Calculated properties

Task: estimate the r²SCAN result for RuNbAs (#189).
Answer: formation energy -0.49 eV per atom

Task: estimate the r²SCAN result for IrPdO4 (#10).
Answer: formation energy -0.72 eV per atom

Q: What does rev-vdW-DF2 give for HfBr2 (#164)?
A: The formation energy is -1.06 eV per atom.

Task: estimate the PBEsol result for NaGeBr3 (R3c).
Answer: formation energy -0.95 eV per atom

Task: estimate the r2SCAN+rVV10 result for UB2O6 (#5).
Answer: formation energy -2.89 eV per atom
In experiments on UB2O6 (C2/c), the formation enthalpy is -2543 kJ/mol (298.15 K, reaction calorimetry).

Q: What does r2SCAN+rVV10 give for Ca2NaN (#166)?
A: The formation energy is -0.68 eV per atom.

Q: What does r2SCAN+rVV10 give for EuSn3I8 (R-3m)?
A: The formation energy is -0.85 eV per atom.

Task: estimate the r2SCAN+rVV10 result for Cs2I5Br (#160).
Answer: formation energy -0.98 eV per atom

Q: What does r²SCAN give for Al4CO3S (#36)?
A: The formation energy is -2.14 eV per atom.

Q: What does r²SCAN give for CdCu2Zr (#225)?
A: The formation energy is -0.17 eV per atom.

Task: estimate the rev-vdW-DF2 result for Th5Pb2O12 (#139).
Answer: formation energy -3.45 eV per atom

Q: What does r2SCAN+rVV10 give for Nb2SrBa3O9 (#176)?
A: The formation energy is -3.24 eV per atom.

Task: estimate the r2SCAN+rVV10 result for Ba2H2ICl (P4mm).
Answer: formation energy -1.66 eV per atom

Task: estimate the r2SCAN+rVV10 result for Zr2GeAsTe2 (#115).
Answer: formation energy -0.98 eV per atom

Task: estimate the r²SCAN result for SbO3H (#9).
Answer: formation energy -1.31 eV per atom

Task: estimate the r²SCAN result for Nb2PdO6 (#71).
Answer: formation energy -2.28 eV per atom

Q: What does r²SCAN give for CuZrTe2 (P3m1)?
A: The formation energy is -0.58 eV per atom.

Q: What does r²SCAN give for NaBaNiSn (Cmcm)?
A: The formation energy is -0.28 eV per atom.

Task: estimate the r²SCAN result for KTa4O8F5 (C2221).
Answer: formation energy -3.17 eV per atom

Task: estimate the r²SCAN result for PtPd2H2 (#44).
Answer: formation energy -0.06 eV per atom

Task: estimate the PBEsol result for LiNiRuGe (Pnma).
Answer: formation energy -0.30 eV per atom

Task: estimate the r2SCAN+rVV10 result for Ti3AuN (Pm-3m).
Answer: formation energy -1.17 eV per atom

Task: estimate the r2SCAN+rVV10 result for PdBaSb (#187).
Answer: formation energy -1.02 eV per atom

Q: What does r²SCAN give for Ba3TeO6 (R-3)?
A: The formation energy is -2.48 eV per atom.

Task: estimate the r²SCAN result for YRu3Si2 (P6/mmm).
Answer: formation energy -0.70 eV per atom

Task: estimate the r²SCAN result for RuZr5Sb3 (#193).
Answer: formation energy -0.72 eV per atom

Task: estimate the r²SCAN result for IrLaAsO (#129).
Answer: formation energy -2.05 eV per atom

Q: What does r2SCAN+rVV10 give for KBr3 (#58)?
A: The formation energy is -1.02 eV per atom.

Q: What does r²SCAN give for Cd2Au4K (#139)?
A: The formation energy is -0.26 eV per atom.

Task: estimate the r2SCAN+rVV10 result for CrI3 (#193).
Answer: formation energy -0.61 eV per atom
As measured, CrI3 (phase not stated) has a formation enthalpy of -205 kJ/mol (298 K).

Q: What does r²SCAN give for LiMg2Pd3Sb3 (Imm2)?
A: The formation energy is -0.64 eV per atom.

Q: What does r²SCAN give for InPbBr3 (#148)?
A: The formation energy is -0.92 eV per atom.